Q: What does r2SCAN meta-GGA give for Ti3O [P6322, no. 182]?
A: The average volume per atom is 13.5 Å³ per atom.
As measured, Ti3O (P-31c) has a volume of 13.72 Å³/atom (diffraction).

Q: What does r2SCAN+U give for Na3Ni3SnO8 [C2/m, no. 12]?
A: The average volume per atom is 11.1 Å³ per atom.

Q: What does HSE06 hybrid DFT give for barium disulfate (BaS2O7) [P2/c, no. 13]?
A: The average volume per atom is 17.1 Å³ per atom.

Task: estimate the r2SCAN meta-GGA result for Na2Cu2ZnTe3 [P63mc, no. 186].
Answer: average volume per atom 25.2 Å³ per atom

Task: estimate the DFT (PBE) result for Tb3Nb2B10 [P6/mmm] (no spin).
Answer: average volume per atom 10.8 Å³ per atom

Task: estimate the r2SCAN meta-GGA result for palladium diarsenide (PdAs2) [Pa-3, no. 205].
Answer: average volume per atom 18.3 Å³ per atom
Experiment gives it a volume of 17.81 Å³/atom (diffraction).

Q: What does DFT (PBE) give for RbPt2Se3 [R-3m, no. 166]?
A: The average volume per atom is 28.3 Å³ per atom.

Q: What does HSE06 hybrid DFT give for Li3NbSe4 [P-43m]?
A: The average volume per atom is 31.0 Å³ per atom.

Task: estimate the DFT (PBE) result for Ca2CoSnO6 [P21/c, no. 14].
Answer: average volume per atom 11.6 Å³ per atom

Task: estimate the DFT (PBE) result for Hf2Ta2O9 [P-1, no. 2].
Answer: average volume per atom 12.0 Å³ per atom

Task: estimate the DFT (PBE) result for TmMg3 [R-3m, no. 166].
Answer: average volume per atom 24.8 Å³ per atom

Q: What does r2SCAN meta-GGA give for VMo2C2 [Pnma, no. 62]?
A: The average volume per atom is 11.1 Å³ per atom.

Q: What does r2SCAN meta-GGA give for MgCu2 [P6/mmm, no. 191]?
A: The average volume per atom is 14.1 Å³ per atom.
As measured, MgCu2 (Fd-3m) has a volume of 14.42 Å³/atom (diffraction).

Q: What does r2SCAN+D4 give for C3O3N3Cl3 [R32]?
A: The average volume per atom is 16.9 Å³ per atom.

Q: What does r2SCAN meta-GGA give for Sc2Ir5GaB2 [P4/mbm]?
A: The average volume per atom is 13.3 Å³ per atom.

Task: estimate the r2SCAN+U result for FeTiF7 [I4122, no. 98].
Answer: average volume per atom 15.0 Å³ per atom

Q: What does DFT (PBE) give for BaTe2O7 [Imma, no. 74]?
A: The average volume per atom is 15.2 Å³ per atom.

Task: estimate the r2SCAN+U result for Fe2OF4 [Cc, no. 9].
Answer: average volume per atom 11.3 Å³ per atom

Q: What does r2SCAN meta-GGA give for NaGdCuI5 [C2, no. 5]?
A: The average volume per atom is 37.6 Å³ per atom.

Task: estimate the DFT (PBE) result for Be(HCO2)2 [I-42d, no. 122].
Answer: average volume per atom 23.9 Å³ per atom

Task: estimate the r2SCAN+rVV10 result for Li2CdZnSb2 [I-42d, no. 122].
Answer: average volume per atom 22.6 Å³ per atom

Q: What does DFT (PBE) give for ErAuO [R-3m, no. 166]?
A: The average volume per atom is 18.3 Å³ per atom.

Q: What does r2SCAN meta-GGA give for ThNi [Pnma, no. 62]?
A: The average volume per atom is 21.9 Å³ per atom.
Measurements on ThNi (Pnma) find a volume of 21.84 Å³/atom (diffraction).

Task: estimate the r2SCAN meta-GGA result for Ti9Ge [Amm2].
Answer: average volume per atom 16.8 Å³ per atom